Mg₄Rh₂PtAu (R-3m), ε_biax = +1% in the (0001) plane
functional: PBEsol+DMFT
calculated band gap: 0.0 eV

Ti6Ga2O (Fm-3m)
functional: vdW-DF-cx
remark: doubtful: it includes the strain energy of another functional's geometry
formation energy: -1.0 eV per atom

NbTiN (P4/nmm), on the lattice of NbCrN
functional: HSE06 hybrid DFT
remark: doubtful
elastic constant C33: -285.3 GPa

SnPbGe₄Si₁₀ (Amm2)
functional: r2SCANh
calculated smallest direct gap: 1.063 eV

Hf₂NbTe₆ (P-31c)
functional: rev-vdW-DF2
volume: 28 Å³ per atom

Heusler Co₂MnGa (Fm-3m), -0.8% uniaxial strain parallel to [110]
functional: GGA-PBEsol
density of states within about 0.2 eV of the Fermi level: 0.552 states/eV per atom
mean Fermi velocity: 1.900 10⁵ m/s
spin polarisation near the Fermi level: 75.69 %
largest spin moment on one atom: 2.654 μB
magnetocrystalline anisotropy (positive for an easy axis): -0.004 meV/atom
magnetocrystalline anisotropy per volume (positive for an easy axis): -0.051 MJ/m³
lab value: unstrained Co2MnGa (L21, Fm-3m): ordered moment = 3 μB (for Mn)

La₃In₃Se₂S₄ (P1)
functional: HSE06 hybrid DFT
calculated band gap: 1.6 eV

WPd3 (Pm-3m)
functional: GGA-PBEsol
highest zone-centre vibration of the computed cell: 207.4 cm⁻¹
Poisson's ratio (Hill average): 0.372
longitudinal speed of sound in a polycrystal: 4.905 km/s
transverse speed of sound in a polycrystal: 2.216 km/s
elastic Debye temperature: 303.9 K

La₂YBiTe₂ (Imm2), +2.4% [001] uniaxial strain, lateral dimensions fixed
functional: r2SCAN meta-GGA
density of states within about 0.2 eV of the Fermi level: 0.564 states/eV per atom
energy relative to the unstrained cell: 5.493 meV/atom
uniaxial stress, positive in tension: 2.114 GPa

Ti2AlC MAX phase (P63/mmc)
functional: PBEsol+DMFT
largest lasting moment of a d shell in the paramagnet: 0.063 μB
largest instantaneous moment of a d shell: 1.553 μB
mass enhancement of the quasiparticles: 1.103

ordered Zr₀.₅Ti₀.₅Co (Fm-3m)
functional: PET-OMat-S (machine-learned potential)
bulk modulus: 136 GPa

AgCl (R3m)
functional: DD-r2SCANH
calculated smallest direct gap: 3.453 eV
lab value: AgCl (phase not stated): smallest direct gap = 5.46 eV (4.2 K, exciton peak plus binding energy, optical absorption)

La4SnPbO10 (P2/m), +4.5% uniaxial strain along [010]
functional: HSE06 hybrid DFT
electron effective mass: 0.44 electron masses

NaLiMnS₂ (Cm)
functional: r2SCAN+rVV10
largest spin moment on one atom: 4.251 μB

CrSb₂ (Pnn2)
functional: DFT-LDA
calculated band gap: 0.0 eV
lab value: CrSb2 (marcasite, Pnnm): band gap = 0.07 eV

delafossite AgAlO₂ (R-3m), +0.75% uniaxial strain parallel to [11-20]
functional: r2SCAN meta-GGA
median energy of the optical transitions: 5.381 eV
energy relative to the unstrained cell: 0.500 meV/atom
uniaxial stress, positive in tension: 2.131 GPa